Relaxed structures from a DFT study of K on Nb's site in Nb2O5 (C2/c)

They can include metastable forms and reference structures, such as a clean host or a free molecule. Learned potentials proposed many of the starting structures, and made any amorphous part.

A periodic cell (KNb19O50, net moment 2 μB), relaxed in DD-RSH-CAM with forces of up to 0.15 eV/Å left:
70
Lattice="6.3972 -7.3394 0.0298 -7.8231 -2.4465 5.3619 -4.9713 -7.3394 -5.4214" pbc="T T T"
Nb -0.903 -13.444 -4.035
Nb -3.549 -10.928 -4.025
O -5.696 -7.174 -3.938
O -1.705 -10.161 -3.354
O -1.952 -14.954 -3.286
O 2 -11.822 -2.774
O -4.178 -9.495 -2.815
O -0.756 -12.496 -2.557
O -7.148 -9.988 -2.631
O -0.788 -7.593 -2.6
O -3.25 -11.839 -2.053
O 3.206 -9.417 -2.01
O -3.248 -7.038 -1.826
O -4.833 -14.957 -1.698
Nb -7.846 -8.539 -1.399
Nb -1.53 -6.14 -1.394
Nb 2.236 -11.006 -1.327
Nb -1.335 -10.891 -1.349
Nb -4.242 -8.512 -1.299
O -6.068 -7.913 -1.336
O 0.364 -5.493 -1.288
O -5.956 -12.816 -1.242
O 0.388 -10.297 -1.214
Nb 2.098 -6.027 -1.244
Nb -4.122 -13.085 -1.058
O -8.749 -12.021 -0.776
O -2.409 -9.434 -0.667
O -2.442 -4.556 -0.658
O -2.599 -14.358 -0.6
O 3.96 -7.029 -0.596
O 1.44 -2.782 -0.158
O -4.878 -10.053 -0.082
O 1.481 -7.607 -0.06
O -4.902 -5.164 -0.109
O -1.511 -11.981 0.041
O -7.774 -14.513 0.137
O -7.836 -9.507 0.063
O -1.424 -7.054 0.134
O -1.461 -2.219 0.093
O -10.164 -10.411 0.465
O -4.003 -12.581 0.743
O -3.934 -7.679 0.708
O 2.389 -5.211 0.714
O -3.924 -2.796 0.717
K -11.451 -8.367 0.801
O -6.737 -11.632 1.298
Nb -8.61 -11.027 1.281
Nb 1.483 -8.698 1.341
Nb -2.157 -8.584 1.322
O -0.35 -9.191 1.406
O -6.678 -6.767 1.355
Nb -8.449 -6.141 1.392
Nb -4.898 -6.108 1.376
O -0.335 -4.306 1.423
Nb -2.117 -3.714 1.352
Nb -5.053 -10.905 1.487
O -3.083 -5.22 2.023
O -3.134 -10.054 2.057
O -9.34 -7.525 2.139
O -5.689 -9.491 2.6
O -5.575 -4.676 2.579
O 0.634 -7.065 2.67
O -2.165 -7.561 2.79
O -8.478 -5.015 2.775
O -4.631 -7.041 3.445
O -4.659 -2.147 3.353
Nb -2.849 -10.963 4.044
Nb -2.825 -6.162 4.076
Nb -5.655 -3.65 4.067
O -7.425 -2.986 4.111
